Calculated properties

* Co₅RuTaNb (space group #25), under 7.5 GPa pressure: r2SCAN cell volume per atom 11.9 Å³/atom
* Sn₃MgO₄ (space group #99): rev-vdW-DF2 average electron effective mass 0.49 m_e
* Ge₅Si₃ (space group #160), +0.75% uniaxial strain parallel to [0001]: PBEsol average electron effective mass 0.27 m_e
* VTiCr₄C₄ (space group #12), at the lattice parameters of Cr₄HfVC₄: LDA calculated E_gap 0.00 eV
* GeSi13 (space group R3): r2SCAN average electron effective mass 0.26 m_e
* TiZrCa₂O₆ (space group #123): PBE (remark: doubtful) hole effective mass mh* harmonically averaged over directions 1.461 m_e
* rutile RuO₂, under 3 GPa pressure: GFN1-xTB (tight binding) (remark: without LO-TO splitting) highest optical phonon frequency at Γ 551 cm^-1; vs measured: RuO2 (rutile, P42/mnm) at ambient pressure: highest zone-centre phonon = 716 cm⁻¹ (single crystal, B2g, highest of Raman-active modes only, Raman scattering)
* SnGe7SSe7 (space group Pm), +1.5% uniaxial strain along [001], other dimensions held: optB88-vdW hole effective mass mh* harmonically averaged over directions 0.403 m_e
* PtK₂H₆ (space group #225): HSE06@PBE calculated Eg^dir 5.122 eV
* MoW (space group #40): PBE density of electronic states g(E) within roughly 0.2 eV on either side of the Fermi level 0.486 states/eV per atom
* PdP2 (space group C2/c), on the lattice of NiP2: PBEsol bulk modulus B0 220 GPa
* GaInSc₃N₅ (space group #8), -1.2% isotropic strain within the (001) plane: PBEsol cell volume per atom 11.0 Å³/atom
* alpha-NaS, under 0.5 GPa pressure: LDA cell volume per atom 20.8 Å³/atom; vs measured: NaS (R-3m) at ambient pressure: volume = 26.23 Å³/atom (diffraction)
* Sn2PbSi (space group R3m): PET-OMAD-S (machine-learned potential) bulk modulus B0 42 GPa
* BiMn2VO7 (space group Cm), +1% biaxial strain in the (001) plane: LAK hole effective mass mh* harmonically averaged over directions 2.412 m_e, largest atomic spin magnetic moment 3.765 μ_B
* MgGeN₂ (space group #156), +1% isotropic strain within the (0001) plane: PBE cell volume per atom 12.5 Å³/atom